crystal, symmetry, system, functional, remark, result, lab value
CaH2, P42/mnm, -, r2SCAN+D3(BJ), -, mean atomic volume 15.5 Å^3/atom, "CaH2 (Pnma): volume 12.23 Å³/atom (293 K, diffraction)"
bcc In, -, -, SCAN+rVV10, -, mean atomic volume 26.3 Å^3/atom, In (I4/mmm): volume 26.14 Å³/atom (diffraction)
BaCaAl4O8, Pm, -, PBEsol, -, onset of the high-absorption region (α ≥ 10/μm) 5.246 eV; spectral reflectance at 589 nm 9.972 %; refractive index at a wavelength of 589 nm 1.923; extinction coefficient κ (λ = 589 nm) 0.000; refractive index at a wavelength of 193 nm 2.278; extinction coefficient κ (λ = 193 nm) 0.339, -
CuZrF6, P-3, -, PBEsol, -, mean atomic volume 15.0 Å^3/atom, -
Nb5Ag, Cmmm, uniaxial strain ∥ [001]: -1.6%, PBEsol, -, N(E) within ~0.2 eV of EF 0.942 states/eV per atom; strain energy per atom 2.308 meV per atom; uniaxial tensile stress (negative in compression) -2.741 GPa, -
La2Ir3CuZn4, P-4m2, -, PET-OMat-S (machine-learned potential), without LO-TO splitting, highest phonon wavenumber at q = 0 (without LO–TO splitting) 225 cm^-1, -
WTiSi2C4, P3m1, "P3m1 ordering, 40% unlike pairs", MS-B86bl, "doubtful: the average over energy may be far from the value at the Fermi level itself, and can even change the other way", N(E) within ~0.4 eV of EF 0.257 states/eV per atom, -
BaSrZr2O6, Amm2, -2% biaxial strain parallel to (100), PBEsol, doubtful: the result may have an error that comes from the set-up or the analysis, electron band mass 0.48 mₑ, -